ZrSSe, sheet; PBE; ionisation energy 5.8 eV
Zr2Ti2VN5 [Imm2]; LDA (remark: doubtful: it includes the strain energy of another functional's geometry); formation energy -2.0 eV per atom
In3Ga4P5As2 [Cm], Se substituting for As (next to 3 Ga and 1 In), substituted fraction x = 1/4; PBE; calculated widest DOS gap near the Fermi level EF 0.336 eV; calculated HOMO-LUMO energy gap ΔEHL 0.000 eV
beta-Y2Si2O7 [C2/m], Al substituting for Si, 1 in 6; vdW-DF-C09; calculated widest DOS gap near the Fermi level EF 4.745 eV; calculated HOMO-LUMO energy gap ΔEHL 0.025 eV
rock-salt ScN [Fm-3m], (110) surface, 8.0 Å film; PET-MAD-S 1.6 (machine-learned potential); surface energy 3.1 J m-2
Mo2Cr [I4/mmm], (110)-oriented surface, 4.3 Å slab; PBE (remark: doubtful); electronic density of states near the Fermi level (within about 0.2 eV) 1.128 states/eV per atom
CoAu3Cu2Sn6 [P-3m1], (10-10)-oriented surface, 10.8 Å slab; PBEsol; electronic density of states near the Fermi level (within about 0.2 eV) 0.543 states/eV per atom
TiSn4S10 [C2/m], sheet, 2 layers; LAK; calculated direct band gap 1.453 eV
Hf2TiC3 [P-3m1], (10-10)-oriented surface, 5.5 Å slab; PBEsol; surface energy 4.1 J m-2
beta-Si3N4 [P6_3/m], (0001)-oriented surface, 5.8 Å slab; r²SCAN (remark: doubtful: it includes the strain energy of another functional's geometry); surface energy 2.9 J m-2 [experiment: Si3N4 (phase not stated): mean surface energy 1.8 J/m² (clean powder surface)]
PtInGa [F-43m]; PBE; calculated band gap 0.0 eV
zinc-blende ZnS [F-43m], (110) surface, 11.6 Å film; HSE06@PBE; calculated direct band gap 3.530 eV [experiment: bulk ZnS (sphalerite, F-43m): band gap 3.54 eV (298 K)]
CoCu [P-6m2], (11-20)-oriented surface, 4.9 Å slab; PBEsol; electronic density of states near the Fermi level (within about 0.2 eV) 1.153 states/eV per atom; max. atomic spin moment ms 1.892 Bohr magnetons
PbSi2N4 [I-42d], Ga substituting for Pb, substituted fraction x = 1/4; mBJ (remark: doubtful); net spin magnetization integrated over the cell 1 Bohr magnetons
NbP2O7 [Pa-3], Bi substituting for Nb, 1 in 4; PBEsol; substitution energy 1.6 eV
Ir3Te4Se4 [P-1], neutral interstitial Se, 33 atoms/cell; rev-vdW-DF2; electronic density of states near the Fermi level (within about 0.4 eV) 0.447 states/eV per atom
LaY2AlO6 [R3]; PBEsol; B0 148 GPa
TiCuAl2 [Imm2], (100) surface, 8.2 Å film; PBE; average distance from each atom to its closest neighbor 2.570 Å; geometric slab thickness excluding atomic radii 7.164 Å; shortest nearest-neighbor distance 2.525 Å
Zr2SnGeSi2N8 [Pm]; LDA; formation energy -1.1 eV per atom
ordered W0.5Mo0.5Si2 [C2/m], (100)-oriented surface, 12.2 Å slab; r²SCAN; workfunction 4.6 eV
cuprite (Cu2O), (111)-oriented surface, 7.5 Å slab; vdW-DF-cx; ionisation energy 5.0 eV [experiment: ionisation energy 5.78 eV ((111) face, 90 K, 6 eV laser photoemission)]
Ta2NbN3 [P-62c], (10-10) surface, 9.1 Å film; PBE; surface energy 3.0 J m-2
CaMn2Ge2 [I4/mmm]; PBEsol; atomic volume 17 Å^3/atom [experiment: volume 18.92 Å³/atom (diffraction)]
Rb3Bi, (0001) slab, around 12 angstroms thick, outermost rubidium swapped out for cesium; SCAN; electron affinity (EA) 1.7 eV
AgInCr4Se8 [F-43m], neutral Se vacancy (next to 3 Cr and 1 In), 28 atoms/cell; PBEsol (remark: doubtful); electronic density of states near the Fermi level (within about 0.4 eV) 0.170 states/eV per atom; spin polarization near the Fermi level 74.94 %
WRuO4 [Cmmm], (100) surface, 3.4 Å film; PBE; electronic density of states near the Fermi level (within about 0.2 eV) 1.070 states/eV per atom
In2Ga3AlN6 [Cm], neutral Al-on-Ga antisite defect (site 2 of 3), 36-atom supercell, elemental reference states; PBE; defect formation energy -1.8 eV
NiZnSe2 [R-3m], (11-20)-oriented surface, 5.4 Å slab; PBE; electronic density of states near the Fermi level (within about 0.2 eV) 0.722 states/eV per atom
WMoTe4 [Cm], sheet, 1 layer; HSE06; electron affinity (EA) 3.4 eV
ordered HgTe0.75S0.25 [P-43m]; PBEsol; crystallographic density Dx 7.847 g/cc; average distance from each atom to its closest neighbor 2.680 Å; cell length a 6.363 Å; Te–neighbour distance averaged over the 4 closest atoms 2.810 Å; S–neighbour distance averaged over the 4 closest atoms 2.602 Å
Ga4AlP4As [Cm], neutral Ga vacancy (site 3 of 4), 30-atom cell, from the pure elements; r²SCAN; defect formation energy 4.9 eV
tetragonal GeO2, (101)-oriented surface, 7.3 Å slab; LDA; electron affinity (EA) 5.6 eV